Computed values

With DFT (PBE), we obtain for Na₃VAs₂Cl₂ (Fmm2, #42) a cell parameter a of 8.434 Å, a cell parameter along the b axis of 9.324 Å, a lattice constant c of 12.04 Å, a mass density of 2.389 g/cm^3, an average nearest-neighbour interatomic distance of 2.461 Å and a shortest V–neighbor distance in the first coordination shell of 2.238 Å. With DFT (r2SCAN), we obtain for Li₂W₂O₇ (P-1, #2) ((001) plane strained biaxially by +2%) a cell parameter a of 5.175 Å, a cell parameter along the b axis of 7.184 Å, a lattice constant c of 8.208 Å, a mass density of 5.895 g/cm^3, an average nearest-neighbour interatomic distance of 1.839 Å and a shortest O–neighbor distance in the first coordination shell of 1.744 Å. In the lab, Li2W2O7 (P-1) shows a = 5.056, b = 7.05, c = 8.29 Å (single crystal, single-crystal X-ray diffraction, on the paper's own axes).